Computed values

compound	space group	case	functional	result	experiment
WSSe	R3m, No. 160	-	HSE06@PBE	calculated VBM–CBM gap 1.24 eV	WSSe (R3m): optical gap = 1.77 eV (film, 1 layer, 295 K, micro-photoluminescence peak)
FeAs2	Pnnm	neutral H interstitial, 24-atom cell, As-rich	PET-OMat-S (machine-learned potential)	formation energy E_f 0.53 eV	-
VHf₂NbC₄	Pmmm, No. 47	N-on-C substitution (N_C) (next to 4 Hf and 2 V), dopant: N, 12.5%	vdW-DF-cx	DOS within ~0.4 eV of E_F 0.323 states/eV per atom	-
Ga₂Al₃P₃As₂	Cm, No. 8	neutral antisite P on the Ga sublattice (P_Ga) (next to 3 As and 1 P), 30-atom supercell	PBE	average outward breathing displacement of the defect's nearest neighbours 0.054 Å; largest displacement magnitude among host-lattice atoms 0.123 Å	-